First-principles data

Crystal & Space group & Case & Functional & Result & expt. \\
\hline
Mg3GeO4 & Cm & -1.5% biaxial strain in the (010) plane & rev-vdW-DF2 & lattice constant a 4.220 Å; lattice constant b 4.253 Å; lattice constant c 9.651 Å; density 4.096 g/cm³; mean distance to the nearest neighbour 2.010 Å; shortest distance from Ge to its first shell of neighbours 1.902 Å & - \\
TlAlH4 & I4/mcm & +4.5% biaxial strain in the (001) plane & PBE & lattice constant a 5.127 Å; lattice constant c 11.75 Å; density 5.061 g/cm³; mean distance to the nearest neighbour 1.932 Å; shortest distance from Al to its first shell of neighbours 1.706 Å; longest distance from Al to its first shell of neighbours 1.814 Å & - \\
Cr$_3$NaK$_2$F$_{12}$ & R-3m, no. 166 & - & PBE+U & lattice constant a 7.474 Å; lattice constant c 17.99 Å & - \\
ordered PbS$_{0.5}$Se$_{0.5}$ & P2$_1$/m, no. 11 & - & PBE & lattice constant a 10.59 Å; lattice constant b 4.323 Å; lattice constant c 10.59 Å; density 7.641 g/cm³; mean distance to the nearest neighbour 3.027 Å; β of the conventional cell 109.5 ° & - \\
Hf5C2N3 & R-3m & -3% biaxial strain in the (0001) plane & PBE & lattice constant a 3.145 Å; lattice constant c 40.43 Å; density 13.78 g/cm³; mean distance to the nearest neighbour 2.247 Å; shortest distance from N to its first shell of neighbours 2.236 Å; longest distance from N to its first shell of neighbours 2.295 Å & - \\
SnF2 & P41212 & +2% biaxial strain in the (110) plane & PBE & lattice constant a 5.335 Å; lattice constant c 8.756 Å; density 4.177 g/cm³; mean distance to the nearest neighbour 2.113 Å; shortest distance from Sn to its first shell of neighbours 2.113 Å; longest distance from Sn to its first shell of neighbours 2.371 Å & unstrained SnF2 (monoclinic, C2/c): density = 4.78 g/cm³ (292 K) \\
Ta2IrCo5 & Amm2 & - & PBEsol & lattice constant a 4.174 Å; lattice constant b 5.227 Å; lattice constant c 8.964 Å; density 14.41 g/cm³; mean distance to the nearest neighbour 2.493 Å & - \\
Co$_5$Ru & P-3m1, no. 164 & under biaxial strain of -1.2% in the (0001) plane & PBE & lattice constant a 2.536 Å; lattice constant c 24.36 Å; density 9.684 g/cm³; mean distance to the nearest neighbour 2.479 Å; shortest distance from Ru to its first shell of neighbours 2.536 Å; longest distance from Ru to its first shell of neighbours 2.653 Å & - \\
CrGe2S3 & Immm & +2.4% uniaxial strain along [001] & PBEsol & lattice constant a 3.619 Å; lattice constant b 5.223 Å; lattice constant c 11.34 Å; density 4.549 g/cm³; mean distance to the nearest neighbour 2.548 Å; shortest distance from Ge to its first shell of neighbours 2.610 Å & - \\
TaScCl$_8$ & P2, no. 3 & under biaxial strain of -1% in the (001) plane & PBE+D3(BJ) & lattice constant a 6.069 Å; density 3.226 g/cm³; mean distance to the nearest neighbour 2.340 Å; shortest distance from Cl to its first shell of neighbours 2.258 Å; longest distance from Cl to its first shell of neighbours 2.535 Å; strain normal to the (001) plane 0.403 % & - \\
Li2LuBiS4 & C2/m & - & PBEsol & lattice constant a 12.43 Å; lattice constant b 3.845 Å; lattice constant c 6.740 Å; density 5.511 g/cm³; mean distance to the nearest neighbour 2.672 Å; β of the conventional cell 100.2 ° & - \\
ordered Hf$_{0.75}$Zr$_{0.25}$S$_2$ & C2/m, no. 12 & - & PBE+D3(BJ) & lattice constant a 13.08 Å; lattice constant b 3.614 Å; lattice constant c 12.51 Å; density 5.643 g/cm³; mean distance to the nearest neighbour 2.542 Å; β of the conventional cell 118.5 ° & - \\
Ga$_2$HfCo$_2$ & I4/mmm, no. 139 & uniaxial strain ∥ [001]: -1% & PBEsol & lattice constant a 3.847 Å; lattice constant c 9.543 Å; density 10.25 g/cm³; mean distance to the nearest neighbour 2.412 Å; shortest distance from Hf to its first shell of neighbours 2.962 Å; longest distance from Hf to its first shell of neighbours 3.065 Å & - \\
ordered In$_{0.2}$Ga$_{0.4}$Al$_{0.4}$Sb & R3m, no. 160 & under biaxial strain of +2% in the (0001) plane & PBE & lattice constant a 4.547 Å; lattice constant c 54.13 Å; density 4.713 g/cm³; mean distance to the nearest neighbour 2.718 Å; shortest distance from Al to its first shell of neighbours 2.690 Å; longest distance from Al to its first shell of neighbours 2.755 Å & - \\
ZrAl$_2$ZnN$_4$ & Pm, no. 6 & P = 3 GPa & PBEsol & lattice constant a 5.274 Å; lattice constant b 3.262 Å; lattice constant c 5.462 Å; density 4.712 g/cm³; mean distance to the nearest neighbour 1.914 Å; shortest distance from Zn to its first shell of neighbours 1.996 Å & - \\
perovskite-type RbNbO3 & Amm2 & - & PBEsol & lattice constant a 3.985 Å; lattice constant b 5.793 Å; lattice constant c 5.820 Å; density 5.595 g/cm³; longest distance from O to its first shell of neighbours 2.005 Å & a = 3.994, b = 5.822, c = 5.865 Å (orthorhombic perovskite, single crystal, 293 K, single-crystal XRD, on the paper's own axes) \\